Compound & Space group & System & Method & Remark & Result & experiment \\
\hline
L12 Fe$_3$Ga & - & [110] axis strained uniaxially by +1% & MACE-MPA-0 (machine-learned potential) & - & total energy per atom referenced to zero strain 0.377 meV/atom; uniaxial stress σ (positive in tension) 0.946 GPa & - \\
NaCl-type barium sulphide & - & - & GGA-PBEsol & - & calculated band gap 2.03 eV & band gap 4.0 eV \\
MnIr$_4$CuAl$_2$ & P4/mmm & keeping the MnIr$_4$CuGa$_2$ lattice & GAM & doubtful & magnetic moment 0.00 μB per atom & - \\
Sr2CaCoS6 & P21/c & - & r²SCAN & - & ΔE$_f$ -1.39 eV atom⁻¹ & - \\
Sr$_4$PdAg$_3$ & R$\bar{3}$m & - & PET-OMat-S (machine-learned potential) & - & ΔE$_f$ -0.36 eV atom⁻¹ & - \\
HfScRu & Pmmm & - & r²SCAN & - & average volume per atom 18.7 Å³/atom & - \\
MgGa$_2$SiO$_6$ & R3 & - & SevenNet-0 (machine-learned potential) & - & ΔE$_f$ -2.26 eV atom⁻¹ & - \\
CdHg$_3$Ge$_2$Si$_2$P$_8$ & C2 & - & GGA-PBEsol & - & electronic DOS in a window of about ±0.4 eV centered on the Fermi energy 0.194 states/eV per atom & - \\
uranium borocarbide & Cmcm & (001) plane strained biaxially by +1.6% & GGA-PBEsol & - & average volume per atom 11.7 Å³/atom & - \\
rock salt indium(III) arsenide & - & - & DFT-LDA & - & average volume per atom 22.1 Å³/atom & InAs (F-43m): volume 27.79 Å³/atom (diffraction) \\
MoCo3Pt4 & I4/mmm & - & r2SCAN-L & - & reflectivity at 589 nm 72.43 %; n(589 nm) 3.669; absorption index k at 589 nm 5.606; n(193 nm) 1.159; absorption index k at 193 nm 1.874 & - \\
magnesium orthogermanate & I4/mmm & pressurized to 16 GPa & mTASK & - & harmonic average of the effective mass of holes over crystal directions 1.167 m0 & - \\
InBN$_2$ & P3m1 & keeping the GaBN$_2$ lattice & HSE & - & calculated band gap 2.89 eV & - \\
Sr$_2$Ir & Fm$\bar{3}$m & - & GGA-PBEsol & - & electronic DOS in a window of about ±0.2 eV centered on the Fermi energy 0.876 states/eV per atom; Fermi-surface average of v$_F$ 3.631 10⁵ m/s & - \\
WMoTe$_4$ & - & 2D form & optB86b-vdW & - & WF 4.71 eV & - \\
Sm$_4$SbSe$_3$ & I4/mmm & -3% biaxial strain parallel to (001), zero out-of-plane strain & HISS & doubtful: the cells may be in different spin or electronic states, so their differences needn't come from the stated change & maximum spin magnetic moment on a single atom 5.802 Bohr magnetons & - \\